When tin disulfide [Fd-3m, No. 227] is calculated with PBE0@PBE, the theoretical band gap is 2.75 eV. Measurements on SnS2 (2H, P-3m1) find a band gap of 2.2 eV (indirect).
When the (10-10) AgLiCl₂ surface [R-3m, No. 166] (film 5.4 angstroms in thickness) is calculated with HSE03, the theoretical band gap is 3.56 eV.
We ran DFT (PBEsol) on the (001) surface of NbSeBr [F-43m] (5.2 Å film) and found that its theoretical band gap is 0.00 eV.
When the (0001) MnCu₂ surface [P-3m1, No. 164] (film 12.5 angstroms in thickness) is calculated with DFT-LDA (remark: doubtful), the theoretical band gap is 0.00 eV.
We ran HSE06 hybrid DFT on the (010) TaVO₅ surface [P2₁/m, No. 11] (film 9.3 angstroms in thickness) and found that its theoretical band gap is 2.55 eV.
When the (11-20) Hf₂PtNiGe₂ surface [R3m, No. 160] (film 6.3 angstroms in thickness) is calculated with DFT (PBEsol), the theoretical band gap is 0.00 eV.
When ScBi₃O₄Se₂ [Amm2, No. 38] is calculated with HSE06 hybrid DFT, the theoretical band gap is 2.05 eV.
We ran DFT-LDA on Sb₄Se₃SI₄ [Pm, No. 6] and found that its theoretical band gap is 1.19 eV.
When the (010) CdZnSe₂ surface [Cm, No. 8] (film 4.1 angstroms in thickness) is calculated with HSE06 hybrid DFT, the theoretical band gap is 3.36 eV. Experimentally, bulk CdZnSe2 (alloy, F-43m) has a band gap of 2.1 eV (experimental value quoted from Adachi's 2009 compilation).
We ran PBE0@PBE on the (100) HfNbNO₃ surface [P2₁, No. 4] (film 9.9 angstroms in thickness) and found that its theoretical band gap is 4.80 eV.
We ran DFT (PBEsol) on the (100) MoMn surface [Cmmm, No. 65] (film 10.9 angstroms in thickness) and found that its theoretical band gap is 0.00 eV.
When AlGaB2N4 [Amm2] is calculated with GW (G0W0@PBE), the theoretical band gap is 4.40 eV.
We ran DFT (PBEsol) on TiSiC₂ [P6₃mc, No. 186] and found that its theoretical band gap is 0.98 eV.
We ran PBE+D4 on the (11-20) LuAP surface [R3c, No. 161] (film 10.5 angstroms in thickness) and found that its theoretical band gap is 3.67 eV.
When the (010) surface of SnSi5 [Imm2] (11.9 Å film, hydrogen-capped) is calculated with DFT (PBE), the theoretical band gap is 0.60 eV.
When Au₃SbS₃ [R3c, No. 161] is calculated with RPBE, the theoretical band gap is 1.03 eV.
We ran r2SCAN meta-GGA on In₃P₂As [Imm2, No. 44] and found that its theoretical band gap is 0.68 eV.
When a sheet of GaTeCl [Pnnm] (3 layers) is calculated with PBE0@PBE, the theoretical band gap is 3.63 eV.
When the (010) InGaS₃ surface [Cm, No. 8] (film 3.8 angstroms in thickness) is calculated with DFT (PBEsol), the theoretical band gap is 1.17 eV. When bulk InGaS3 (P61) is measured, the band gap is 2.73 eV (imaging spectroscopic ellipsometry).
When the (010) TaPO surface [P2₁/c, No. 14] (film 5.7 angstroms in thickness) is calculated with r2SCAN meta-GGA, the theoretical band gap is 0.25 eV.
We ran DFT-LDA on a sheet of MoSeTe [P21/m] (5 layers) and found that its theoretical band gap is 0.00 eV.
When the (11-20) lithium antimonate surface [R-3, No. 148] (film 7.8 angstroms in thickness) is calculated with DFT (PBEsol), the theoretical band gap is 2.11 eV.
When the (0001) phenacite-type germanium nitride surface (film 7.8 angstroms in thickness) is calculated with HSE06@PBE, the theoretical band gap is 1.85 eV.
We ran HSE06 hybrid DFT on the (010) surface of Al4P2AsSb [Cm] (6.1 Å film) (remark: doubtful: the step to a band edge, which was taken from another method's bands, may not hold here) and found that its theoretical band gap is 0.84 eV.
When a sheet of Sb2Te3 [R-3m] (3 layers) is calculated with revPBE+D3, the theoretical band gap is 0.32 eV. In the lab, bulk Sb2Te3 (R-3m) shows a band gap of 0.3 eV (300 K).
We ran PBE0@PBE on an isolated sheet of BiSb₃Se₂Te₄ [Cm, No. 8] (1 layer thick) and found that its theoretical band gap is 1.61 eV.
When Th8Cd3Cu [P422] is calculated with DFT (PBEsol), the theoretical band gap is 0.00 eV.
When Ta₅NbO₁₅ [P1, No. 1] is calculated with HSE06@PBE, the theoretical band gap is 4.86 eV.
When the (11-20) rhombohedral cesium germanium chloride surface [R3m, No. 160] (film 7.7 angstroms in thickness) is calculated with HSE06@PBE, the theoretical band gap is 4.12 eV.
When the (010) surface of monoclinic HfO2 [P21/c] (10.3 Å film) is calculated with HSE06 hybrid DFT, the theoretical band gap is 2.93 eV. In the lab, bulk HfO2 (monoclinic, P21/c) shows a band gap of 6.0 eV (approximate).
When In₂AlGaSe₂Te₂ [Pm, No. 6] is calculated with HSE06 hybrid DFT, the theoretical band gap is 0.94 eV.
We ran DFT-LDA on baddeleyite-type TaNO and found that its theoretical band gap is 1.83 eV. When it is measured, the band gap is 2.4 eV (powder, metal-loaded photocatalyst).